We ran r2SCAN meta-GGA on cubic dititanium carbide and found that its ΔH$_f$ is -0.80 eV/atom.

When Re$_3$B (Cmcm) (at 4 GPa) is calculated with DFT (PBE), the unit-cell edge length a is 2.892 Å, the lattice parameter b is 9.357 Å, the lattice parameter c is 7.308 Å, the volumetric mass density is 19.12 g/cc, the average distance from each atom to its closest neighbor is 2.227 Å and the minimum first-shell coordination distance d$_{min}$ of Re is 2.213 Å. Experiment gives Re3B (Cmcm) a = 2.89, b = 9.313, c = 7.258 Å (diffraction, on the paper's own axes). Experiment gives Re3B (Cmcm) at ambient pressure a density of 19.4 g/cm³.

When ordered Cd$_{0.5}$Zn$_{0.5}$S$_{0.5}$Se$_{0.5}$ (P3m1) (+2.4% uniaxial strain along [0001]) is calculated with LAK, the electron band mass is 0.17 m₀.

When rock salt zinc telluride (Fm$\bar{3}$m) is calculated with DFT (PBEsol), the DOS within ~0.2 eV of E$_F$ is 0.494 states/eV per atom, the mean Fermi speed is 6.615 10⁵ m/s, the Hill-averaged shear modulus G$_H$ is 24.12 GPa, the polycrystalline Young's modulus (Hill) is 64.33 GPa, the elastic stiffness constant C$_{11}$ is 114.9 GPa and the elastic stiffness constant C$_{12}$ is 39.17 GPa. As measured, ZnTe (F-43m) has a shear modulus of 23.4 GPa and a Young's modulus of 61.1 GPa.

When WNbMo$_2$ (Fm$\bar{3}$m) is calculated with DFT (PBEsol) (remark: doubtful), the density of states at the Fermi energy is 0.450 states/eV per atom and the mean Fermi speed is 7.497 10⁵ m/s.

When ordered In$_{0.4}$Ga$_{0.6}$As (C2) is calculated with r2SCAN meta-GGA, the electron band mass is 0.04 m₀.

We ran r2SCAN meta-GGA on MgTiO3 (C2/m) and found that its harmonic mean of the directional hole effective masses is 2.245 m₀.

When CrWN$_2$ (P$\bar{6}$m2) is calculated with DFT (PBE), the DOS within ~0.4 eV of E$_F$ is 0.677 states/eV per atom and the spin polarization ratio near the Fermi energy is 53.40 %.

When La$_2$CuHfS$_6$ (Fm$\bar{3}$m) is calculated with DFT (PBEsol), the V/N is 21.0 Å3/atom.

We ran r2SCAN meta-GGA on Cu2V2O6Te (C2/m) and found that its theoretical E$_g$ sampled on the k-grid (possibly larger than the full-zone gap, set to 0 when less than 0.1 eV) is 0.00 eV.

We ran r2SCAN+rVV10 on Ge4SSe2Te (Pm) and found that its harmonic mean of the directional hole effective masses is 0.915 m₀.

When Sc$_2$NbVAl$_4$Sb$_4$ (C222) (-0.8% biaxial strain in the (010) plane) is calculated with MACE-MPA-0 (machine-learned potential), the V/N is 19.5 Å3/atom.

When ordered MgSn$_{0.5}$Ge$_{0.5}$O$_3$ (R3) (+2% biaxial strain in the (11-20) plane) is calculated with rigid-ion Morse (force field), the energy difference ΔE with respect to the unstrained lattice is 9.276 meV per atom and the mean in-plane stress σ$_∥$ (positive = tensile) is 6.924 GPa.

We ran r2SCAN meta-GGA on ordered Mg$_{0.25}$Zn$_{0.75}$O (P3m1) (+1% biaxial strain in the (0001) plane) and found that its unit-cell edge length a is 3.284 Å, its lattice parameter c is 10.25 Å, its volumetric mass density is 4.932 g/cc, its average distance from each atom to its closest neighbor is 1.980 Å, its minimum first-shell coordination distance d$_{min}$ of Zn is 1.982 Å and its first-shell Zn bond distance (max.) is 1.996 Å.

When lanthanum aluminum germanide (I4$_1$md) is calculated with PET-OMat-S (machine-learned potential), the V/N is 23.7 Å3/atom. As measured, it has a volume of 23.23 Å³/atom (diffraction).

When ordered GaTe$_{0.5}$Se$_{0.5}$ (R3m) (-3.6% biaxial strain in the (0001) plane) is calculated with DFT-LDA (remark: without LO-TO splitting), the maximum zone-center phonon frequency (no LO-TO splitting) is 314 cm⁻¹.